LiTaNCl (#187) by PBEsol => enthalpy of formation -0.81 eV atom⁻¹
MgGeN2 (P3m1), +2.25% shear strain between [1-100] and [0001] by r2SCAN => calculated bandgap 0.64 eV; vs measured: MgGeN2 (Pna21): band gap 4.28 eV (film, optical transmittance)
ZnCr2Se4 (#227), -0.8% strain applied along the [111] axis by PBE => magnetic moment 0.86 μ_B/atom; vs measured: unstrained ZnCr2Se4 (spinel, Fd-3m): saturation moment per atom 0.8571 μB (2 K, magnetisation)
Ga4TeSe3 (#156), +1% equibiaxial strain in (0001) by r²SCAN+rVV10 => calculated bandgap 0.61 eV
In4SbAs3 (P-43m), +3% biaxial strain in the (001) plane by RPBE => volume per atom 33.9 Å³/atom
InAuB2C2 (#164) by rev-vdW-DF2 => near-Fermi-level density of states (DOS, window half-width ≈ 0.2 eV) 0.227 states/eV per atom
zinc-blende beryllium sulfide by PBEsol+D3(BJ)-ATM => calculated direct band gap 5.559 eV
MgHg2S2Se (#156), pressurized to 2 GPa by r²SCAN+D4 => volume per atom 25.0 Å³/atom
HfSi3C4 (#156), pressurized to 15 GPa by LAK => reciprocal of the direction-averaged inverse hole effective mass 2.468 m0
Ta3VW2N6 (#25), -1.5% equibiaxial strain in (001) by r2SCAN => d_max from N to its first coordination shell 2.208 Å, strain along the (001) plane normal 0.910 %
In6AlAs5Sb2 (#8) by PBEsol => cell parameter a 14.46 Å, b lattice parameter 4.350 Å, c lattice constant 13.03 Å, mass density 5.436 g/cc, average nearest-neighbor distance 2.616 Å, conventional unit cell angle β 95.71 degrees
HfCoIr2Si4 (#6) by PBEsol => near-Fermi-level density of states (DOS, window half-width ≈ 0.2 eV) 0.369 states/eV per atom
Pb2SnZrO6 (P4/mmm), at 12 GPa by PBE => volume per atom 13.6 Å³/atom
AsPN2I4 (Cm) by r2SCAN => calculated direct band gap 1.608 eV
HfSSe, nanosheet by MACE-MPA-0 (machine-learned potential) => average in-plane Young's modulus Y_2D 68.40 N/m
Ge2ZrTiO6 (#99) by mBJ => conduction-band effective mass 1.37 m0
In4Ga4SSe7 (#6), -2.4% strain applied along the [010] axis by HSE06@PBE => calculated bandgap 1.40 eV
AuGaSSe (#156), cell parameters taken from AuAlSSe by r2SCAN => near-Fermi-level density of states (DOS, window half-width ≈ 0.2 eV) 0.183 states/eV per atom, ⟨v_F⟩ 2.725 10⁵ m/s
K3Cu3As2 (#166), -3% equibiaxial strain in (0001) by r2SCAN => volume per atom 23.5 Å³/atom
Mn3TeO6 (manganese orthotellurate) (#148), +1% strain applied along the [11-20] axis by PBEsol => c lattice constant 10.65 Å, mass density 5.351 g/cc, average nearest-neighbor distance 1.994 Å, shortest bond length from O to its first coordination sphere 1.955 Å, d_max from O to its first coordination shell 2.400 Å, mean transverse strain ε_trans -0.356 %; vs measured: unstrained Mn3TeO6 (Mg3TeO6 type, R-3): a = 8.875, c = 10.68 Å (X-ray diffraction), density 5.31 g/cm³ (X-ray density)
HfSn3Se8, sheet, +1% biaxial strain in its plane by PBEsol => total energy per atom referenced to zero strain 1.810 meV/atom, mean normal membrane stress (tension positive) 0.738 N/m
ZrHfO4 (#26), cell parameters taken from ZrTiO4 by PBEsol => average nearest-neighbor distance 1.965 Å, avg. NN distance at the Hf site (5 neighbors) 2.012 Å
BaCdPF (P4/nmm) by PBEsol => mass density 5.722 g/cc, average nearest-neighbor distance 2.655 Å, cell parameter a 4.298 Å, c lattice constant 9.416 Å, avg. NN distance at the P site (4 neighbors) 2.682 Å; vs measured: a = 4.33 Å (powder)
MnSbO3 (#160), -3% equibiaxial strain in (0001) by PBEsol => largest local spin magnetic moment μ_spin 3.620 μB, average in-plane stress (tensile positive) -8.152 GPa
Ag3Cu3Sn2 (Pm), +2% uniaxial strain along [001] by PBE (remark: doubtful) => total energy per atom referenced to zero strain 1.236 meV/atom
Cu (Fm-3m) by revPBE => elastic constant C44 73.40 GPa, ν_VRH 0.333, longitudinal acoustic velocity (polycrystalline average) 4.710 km s⁻¹, speed of sound (shear waves, polycrystal) 2.355 km s⁻¹, Debye characteristic temperature from elastic data 340.6 K; vs measured: C44 75.4 GPa (single crystal, 298 K, adiabatic), Poisson's ratio 0.33 (fcc, polycrystal), longitudinal speed of sound 4.76 km/s (polycrystal, 295 K), transverse speed of sound 2.26 km/s (polycrystal, 293 K), Debye temperature 315 K (fcc, 298 K)
TlAlPAs (#25), pressurized to 1 GPa by PBE => volume per atom 25.3 Å³/atom
V2CO (R-3m), -3% biaxial strain in the (0001) plane by SevenNet-l3i5 (machine-learned potential) => total energy per atom referenced to zero strain 18.72 meV/atom, average in-plane stress (tensile positive) -11.35 GPa
MgCd2S3 (P63mc), +2% biaxial strain in the (10-10) plane by HSE06@PBE => calculated bandgap 2.39 eV
InGa3Al2P6 (#115), -1% equibiaxial strain in (110) by LDA => calculated bandgap 1.19 eV
B20 cobalt monosilicide (#198), -1.5% strain applied along the [110] axis by GFN1-xTB (tight binding) => total energy per atom referenced to zero strain 1.621 meV/atom, uniaxial tensile stress (negative in compression) -3.036 GPa
SnSeTe, nanosheet by PBEsol (remark: doubtful) => vacuum work function 5.08 eV